formula, symmetry, case, experimental value, functional, average volume per atom [Å^3/atom]
Sc3ZrCu2, P4/mmm, +1.2% biaxial strain in the (001) plane, -, GGA-PBEsol, 18.8
Pb3SeTe2, "Immm, orthorhombic", -, -, optB88-vdW, 34.1
A-lanthanum oxide, -, -, La2O3 (Ia-3): volume = 18.62 Å³/atom (diffraction), GGA-PBEsol, 16.0
In6AlP7, R3m, -, -, GGA-PBEsol, 24.6
AgIrTi2, "P4/mmm, tetragonal", -, -, MACE-MPA-0 (machine-learned potential), 15.8
CuAuSr2As2, "P-6m2, hexagonal", -, -, HSE, 23.8
SnSc2O, "R-3m, rhombohedral", -, -, r2SCAN+D3(BJ)-ATM, 16.6
silica, "R32, rhombohedral", at 5 GPa, SiO2 (P3121) at ambient pressure: volume = 12.62 Å³/atom (diffraction), non-SCC DFTB (tight binding), 13.9